Calculated properties

Within DFT-LDA, AlB4N3P2 in Fmm2 is found to have a computed bandgap of 0.69 eV.
monoclinic InYCl₆ in C2/m was studied in HSE06+D3(BJ), where its computed bandgap equals 5.15 eV.
Within rVV10, C18H10Cl2O2S2 in P-1 is found to have a computed bandgap of 1.24 eV. In experiments on it, the optical gap is 2.08 eV (295 K, optical spectroscopy).
cubic Ni₃Ti₅ in Im3̄m was studied in HSE06 hybrid DFT, where its computed bandgap equals 0.00 eV.